According to r2SCAN, Pt2Ge3 (Pnma) has an atomic volume of 17.6 Å³/atom.

At the r2SCAN level, silver metaantimonate (AgSbO$_3$) (C2/m, monoclinic) shows an atomic volume of 14.1 Å³/atom. Experiment gives AgSbO3 (Fd-3m) a volume of 13.44 Å³/atom (298 K, diffraction).

According to r²SCAN+U+rVV10, In$_2$TiBr$_2$Cl$_4$ (C2/m, monoclinic) has an atomic volume of 26.9 Å³/atom.

At the r2SCAN level, Co$_4$PtAl$_5$ (P4/mmm, tetragonal) shows an atomic volume of 12.1 Å³/atom.

According to r²SCAN+U, MnFe2(PO4)3 (C2/c) has an atomic volume of 11.9 Å³/atom.

According to r2SCAN, Y$_2$ZrSe$_5$ (Pnma, orthorhombic) has an atomic volume of 23.5 Å³/atom.

At the r²SCAN+rVV10 level, Zn3In2F8 (C2/m) shows an atomic volume of 16.5 Å³/atom.

According to r2SCAN, NdCoGe$_3$ (I4mm, tetragonal) has an atomic volume of 18.1 Å³/atom.

At the r²SCAN+U level, K$_3$CuNi$_2$F$_9$ (C2/m, monoclinic) shows an atomic volume of 13.0 Å³/atom.

At the r2SCAN level, Nb$_3$Rh$_2$In$_3$ (P$\bar{6}$2m, hexagonal) shows an atomic volume of 18.2 Å³/atom.

At the r2SCAN level, PuCoSn (P$\bar{6}$2m, hexagonal) shows an atomic volume of 20.2 Å³/atom.

At the r²SCAN+rVV10 level, AgTe$_2$ (Pa$\bar{3}$, cubic) shows an atomic volume of 28.1 Å³/atom.